GGA-PBE run on Os₂LiK₂O₆ (R3̄), -0.8% uniaxial strain along [0001] finished: magnetic moment per atom = 0.1 μB per atom
GGA-PBE run on Pb2TiMnO6 (P4/mmm) finished: magnetic moment per atom = 0.3 μB per atom
LAK run on ThCr2Si2-type Co₂BaAs₂, spins alternating (001) planes finished: magnetic moment per atom = 0.0 μB per atom
LDA run on FeCo₃ (Pm3̄m) finished: magnetic moment per atom = 1.5 μB per atom
r²SCAN run on MnAl4O7 (C2/c) finished: magnetic moment per atom = 0.0 μB per atom
GGA-PBEsol run on LaCoO3 (Imma), -3% biaxial strain in the (010) plane finished: magnetic moment per atom = 0.2 μB per atom; vs observed: LaCoO3 (phase not stated): saturation moment per atom 0.14 μB (epitaxial film under tensile strain)
r²SCAN+rVV10 run on antiperovskite AlMn₃C, on the lattice of Mn3GaC finished: magnetic moment per atom = 1.9 μB per atom; vs observed: unstrained AlMn3C (Pm-3m): saturation moment per atom 0.726 μB (powder, 77 K, Faraday balance)
GGA-PBE run on FeAs (Fm-3m) (remark: not the ground state) finished: magnetic moment per atom = 1.1 μB per atom
GGA-PBE run on Co (Fm-3m) finished: magnetic moment per atom = 1.7 μB per atom; vs observed: saturation moment per atom 1.7 μB (fcc, approximate value)
LAK run on FeB (Pnma) finished: magnetic moment per atom = 1.1 μB per atom; vs observed: saturation moment per atom 0.549 μB (powder, magnetometry)
LDA run on CrPbO₃ (Pm3̄m) (remark: not the ground state) finished: magnetic moment per atom = 0.4 μB per atom
GGA-PBE run on AlNi₆Co (P4/mmm) finished: magnetic moment per atom = 0.6 μB per atom
GGA-PBE run on Mo₂KO₄ (Fd3̄m) (remark: not the ground state) finished: magnetic moment per atom = 0.7 μB per atom
WC run on MnFePt2 (I-4m2) finished: magnetic moment per atom = 0.1 μB per atom
GGA-PBEsol run on NiCoFe₂B₄ (Pm), -1% biaxial strain in the (100) plane finished: magnetic moment per atom = 0.1 μB per atom
HSE06 run on MnO (R3̄m) finished: magnetic moment per atom = 0.0 μB per atom
r²SCAN run on Al₃NiSr₂O₈ (P2₁) finished: magnetic moment per atom = 0.2 μB per atom
vdW-DF2 run on YTiO3 (P63/mmc) finished: magnetic moment per atom = 0.0 μB per atom; vs observed: YTiO3 (Pnma): saturation moment per atom 0.166 μB (single crystal)
GGA-PBE run on Ru₂PbSrO₆ (I4̄2m), +1% biaxial strain in the (001) plane finished: magnetic moment per atom = 0.4 μB per atom
GGA-PBEsol run on Fe2Co2PdNi (P4/mmm) finished: magnetic moment per atom = 1.7 μB per atom
GGA-PBEsol run on CuMnAsBr (P3m1), at 4 GPa finished: magnetic moment per atom = 0.9 μB per atom
GGA-PBEsol run on VLaLiAs₂ (Pmmm), spins ferromagnetic finished: magnetic moment per atom = 0.4 μB per atom
GGA-PBE run on SnFeLiO₄ (C2), on the lattice of LiFeTiO4 finished: magnetic moment per atom = 0.0 μB per atom
r²SCAN+rVV10 run on CoPtFeMn (Pmmm) finished: magnetic moment per atom = 0.0 μB per atom
PBE+U run on CoPb₂Ge₂O₇ (P4̄2₁m) finished: magnetic moment per atom = 0.0 μB per atom
GGA-PBE run on NiFeB (Fmmm) finished: magnetic moment per atom = 0.6 μB per atom
LDA run on MnBeAsCl (Cm), on the lattice of BeMnPCl finished: magnetic moment per atom = 0.0 μB per atom
GGA-PBE run on KCrS2 (R-3m), on the lattice of KTiS2 finished: magnetic moment per atom = 0.8 μB per atom
AM05 run on Ni3Ga (Pm-3m) finished: magnetic moment per atom = 0.2 μB per atom; vs observed: Ni3Ga (Pm-3m): saturation moment per atom 0.029 μB (doped with 0.1 at.% Fe; printed per Fe atom, magnetization)
r²SCAN run on VPbO₃ (P4mm), spins alternating (110) planes finished: magnetic moment per atom = 0.0 μB per atom
GGA-PBE run on skutterudite Co₄KSb₁₂ finished: magnetic moment per atom = 0.0 μB per atom
GGA-PBEsol run on Ni₃Pt₃FeMn (Pmm2) finished: magnetic moment per atom = 1.2 μB per atom